crystal  space group  method  remark  result  measured
NiO6V2  C2/c  r2SCAN+U  the magnetic order is undecided  largest atomic magnetic moment 1.70 μB; saturation magnetisation μ_0M_s 0.20 T; ferromagnetic stabilization energy relative to the lowest competing magnetic order 0.0 meV per magnetic atom  -
MnO6Ti2  C2/m  r2SCAN+U  -  largest atomic magnetic moment 2.58 μB; saturation magnetisation μ_0M_s 0.00 T; ferromagnetic stabilization energy relative to the lowest competing magnetic order -3 meV per magnetic atom  -
MgMnTe2  I-42d  r²SCAN  -  largest atomic magnetic moment 4.38 μB; saturation magnetisation μ_0M_s 0.00 T; ferromagnetic stabilization energy relative to the lowest competing magnetic order -52 meV per magnetic atom  -
CrZrO4  I41/amd  r2SCAN+U  -  largest atomic magnetic moment 2.04 μB; saturation magnetisation μ_0M_s 0.39 T; ferromagnetic stabilization energy relative to the lowest competing magnetic order 3 meV per magnetic atom  -
Gd4SiS3  I4/mmm  r²SCAN  -  largest atomic magnetic moment 7.04 μB; saturation magnetisation μ_0M_s 0.00 T; modulus of the electron spin polarization P(E_F) 0.00 %; ferromagnetic stabilization energy relative to the lowest competing magnetic order -25 meV per magnetic atom  -
rhombohedral BiFeO3  -  r2SCAN+U+rVV10  -  largest atomic magnetic moment 3.89 μB; saturation magnetisation μ_0M_s 0.00 T; ferromagnetic stabilization energy relative to the lowest competing magnetic order -218 meV per magnetic atom  ordered moment 3.8 μB (for Fe, approximate); BiFeO3 (R3c): saturation magnetisation 0.0013 T (298 K, approximate, epitaxial film of an antiferromagnet)
GdIn2Rh  Cmcm  r²SCAN  -  largest atomic magnetic moment 7.11 μB; saturation magnetisation μ_0M_s 0.99 T; modulus of the electron spin polarization P(E_F) 15 %; ferromagnetic stabilization energy relative to the lowest competing magnetic order 13 meV per magnetic atom  -
AgSr3  Pnma  r²SCAN  the magnetic order is undecided  largest atomic magnetic moment 0.04 μB; saturation magnetisation μ_0M_s 0.03 T; modulus of the electron spin polarization P(E_F) 1 %  -
α-CoV2O6  C2/m  r2SCAN+U  -  largest atomic magnetic moment 2.57 μB; saturation magnetisation μ_0M_s 0.00 T; ferromagnetic stabilization energy relative to the lowest competing magnetic order -1 meV per magnetic atom  ordered moment 4.77 μB (for Co, 4 K, neutron powder diffraction), saturation moment per atom 0.5 μB (powder, in a saturating field, 2 K, SQUID-VSM)
AsCsNiO4  R-3  r2SCAN+U  -  largest atomic magnetic moment 1.72 μB; saturation magnetisation μ_0M_s 0.00 T; ferromagnetic stabilization energy relative to the lowest competing magnetic order -5 meV per magnetic atom  -
CInTiV  P-3m1  r²SCAN  the magnetic order is undecided  largest atomic magnetic moment 0.25 μB; saturation magnetisation μ_0M_s 0.06 T; modulus of the electron spin polarization P(E_F) 28 %; ferromagnetic stabilization energy relative to the lowest competing magnetic order 0.0 meV per magnetic atom  -
Co3FeZr2  R-3m  r²SCAN  -  largest atomic magnetic moment 2.63 μB; saturation magnetisation μ_0M_s 0.71 T; modulus of the electron spin polarization P(E_F) 7 %; ferromagnetic stabilization energy relative to the lowest competing magnetic order 21 meV per magnetic atom  -
calcite-type FeBO3  R-3c  r2SCAN+U  -  largest atomic magnetic moment 4.05 μB; saturation magnetisation μ_0M_s 0.00 T; ferromagnetic stabilization energy relative to the lowest competing magnetic order -111 meV per magnetic atom  ordered moment 4.7 μB (for Fe, 77 K), saturation magnetisation 0.0115 T (300 K)
Al2CoMn  I4/mmm  r²SCAN  -  largest atomic magnetic moment 3.12 μB; saturation magnetisation μ_0M_s 0.00 T; modulus of the electron spin polarization P(E_F) 0.00 %; ferromagnetic stabilization energy relative to the lowest competing magnetic order -50 meV per magnetic atom  -
Co2CuGe2  Pmma  r²SCAN  -  largest atomic magnetic moment 0.76 μB; saturation magnetisation μ_0M_s 0.16 T; modulus of the electron spin polarization P(E_F) 0.00 %; ferromagnetic stabilization energy relative to the lowest competing magnetic order 8 meV per magnetic atom  -
CrRh3  P-6m2  r²SCAN  -  largest atomic magnetic moment 2.46 μB; saturation magnetisation μ_0M_s 0.00 T; modulus of the electron spin polarization P(E_F) 0.00 %; ferromagnetic stabilization energy relative to the lowest competing magnetic order -316 meV per magnetic atom  -